{"formula": "Pd5Te", "sg": "C2/m", "xc": "r2SCAN+SOC", "DOS within ~0.4 eV of EF [states/eV per atom]": 0.562}
{"formula": "Pt2CoFe (100)", "sg": "I4/mmm", "case": "7.5 Å film", "xc": "PBEsol", "nearest-neighbor distance averaged over all atoms [Å]": 2.555, "height difference between the highest and lowest nuclei in the film [Å]": 5.601, "shortest interatomic contact [Å]": 2.506}
{"formula": "In3Pd2Y3", "sg": "P31m", "case": "neutral yttrium vacancy (V_Y), 24-atom cell, from the pure elements", "xc": "OFR2", "remark": "doubtful: it includes the strain energy of another functional's geometry", "E_form [eV]": 3.11}
{"formula": "B6N5P", "sg": "Pmm2", "case": "neutral phosphorus vacancy (V_P), 48-atom cell", "xc": "r2SCAN", "average outward displacement of the defect's nearest neighbors [Å]": -0.131, "largest atomic shift in the host crystal [Å]": 0.435}
{"formula": "Ga2Zn2Sc (100)", "sg": "I4/mmm", "case": "5.9 Å film", "xc": "HISS", "remark": "doubtful", "DOS within ~0.2 eV of EF [states/eV per atom]": 0.575}
{"formula": "Cd2OS (110)", "sg": "Cmc2_1", "case": "10.5 Å film", "xc": "r2SCAN", "remark": "doubtful: the cells may differ in a second way, such as a distortion that only some of them made, so their differences needn't come from the stated change", "γ_surf [J m⁻²]": 0.66}
{"formula": "BaAg2", "sg": "Cmmm", "case": "In substituting for Ag, 1 in 16", "xc": "PBEsol", "a-axis length [Å]": 4.813, "lattice parameter b [Å]": 8.331, "unit-cell edge length c [Å]": 4.271, "average bond length at the dopant site (3 nearest neighbors) [Å]": 2.772, "relative variation of the volume per atom [%]": 0.731}
{"formula": "Ni4La2P3", "sg": "I-4m2", "xc": "r2SCAN+SOC", "DOS within ~0.4 eV of EF [states/eV per atom]": 0.358}
{"formula": "Pt3Co", "sg": "Pm-3m", "case": "gold atom occupying a platinum lattice site (Au_Pt), 1 in 24", "xc": "r2SCAN", "a-axis length [Å]": 3.876, "average bond length at the dopant site (12 nearest neighbors) [Å]": 2.763, "relative variation of the volume per atom [%]": 0.504}
{"formula": "Nb8As3P5", "sg": "Cmm2", "xc": "r2SCAN", "a-axis length [Å]": 6.761, "lattice parameter b [Å]": 6.772, "unit-cell edge length c [Å]": 11.58}
{"formula": "WRb2ClI3Br2", "sg": "Cm", "xc": "PBEsol", "remark": "doubtful: the cell and its end members may not have kept one structure", "mixing energy relative to Rb2WClBr5 and Rb2WClI5 in the I4mm structure [meV atom⁻¹]": 3.410}
{"formula": "Au3Sb2", "sg": "P2_1/c", "case": "neutral antimony self-interstitial (Sb_i), 30-atom cell, Sb-rich", "xc": "WC", "remark": "doubtful: it includes the strain energy of another functional's geometry", "E_form [eV]": -1.17}
{"formula": "Sc2AlSi2", "sg": "P4/mbm", "case": "neutral Si vacancy, 30-atom cell", "xc": "HSE06", "DOS within ~0.4 eV of EF [states/eV per atom]": 0.344}
{"formula": "ordered InAs0.4Sb0.6", "sg": "Cm", "case": "neutral hydrogen in an interstitial position (H_i), 30-atom cell, from the pure elements", "xc": "HSE06", "remark": "doubtful: it includes the strain energy of another functional's geometry", "E_form [eV]": 1.35}
{"formula": "NdTeCl", "case": "(001) film, about 8 Å thick", "xc": "HSE06", "net magnetic moment μ [μ_B/atom]": 1.00}
{"formula": "ordered AlP0.8As0.2 (010)", "sg": "Cm", "case": "5.8 Å film", "xc": "r2SCAN", "γ_surf [J m⁻²]": 1.06}
{"formula": "Tb2B2C3", "sg": "Cmmm", "observed": "a = 3.412, b = 13.699, c = 3.669 Å (single crystal, single-crystal X-ray diffraction, on the paper's own axes)", "xc": "PBEsol", "a-axis length [Å]": 3.325, "lattice parameter b [Å]": 13.18, "unit-cell edge length c [Å]": 3.621, "ρ_calc [g/cm³]": 7.861, "nearest-neighbor distance averaged over all atoms [Å]": 1.725, "shortest interatomic contact [Å]": 1.335}
{"formula": "Cs3MnI5", "sg": "I4/mcm", "case": "neutral Cs vacancy (11-fold site), 36-atom cell, from the pure elements", "xc": "optPBE-vdW", "remark": "doubtful: it includes the strain energy of another functional's geometry", "E_form [eV]": 4.06}
{"formula": "MnRuCoSn", "sg": "F-43m", "case": "(110) surface, 4.3 Å film", "xc": "PBEsol+SOC", "DOS within ~0.2 eV of EF [states/eV per atom]": 1.234, "maximum site-projected spin moment [μ_B]": 2.856, "largest orbital moment magnitude on any atom [μ_B]": 0.076}
{"formula": "InPt6Co", "sg": "Pmmm", "case": "iron atom occupying a cobalt lattice site (Fe_Co), 1 in 4", "xc": "PBEsol", "substitutional energy [eV]": -0.69}
{"formula": "CsCl-type RuTi (110)", "case": "8.6 Å film", "xc": "LDA", "DOS within ~0.2 eV of EF [states/eV per atom]": 0.742}
{"formula": "Al3Cu8", "sg": "C2/m", "case": "lead atom occupying an aluminum lattice site (Pb_Al) (next to 1 Al and 11 Cu), 16.7% Pb", "xc": "vdW-DF3-opt1", "DOS within ~0.4 eV of EF [states/eV per atom]": 0.273}
{"formula": "PbZrO4 (110)", "sg": "I4_1/a", "case": "7.4 Å film", "xc": "PBEsol", "EA [eV]": 5.44}
{"formula": "CaCu2Al", "sg": "R3m", "xc": "rev-vdW-DF2", "remark": "doubtful: it includes the strain energy of another functional's geometry", "ΔHf [eV atom⁻¹]": -0.18}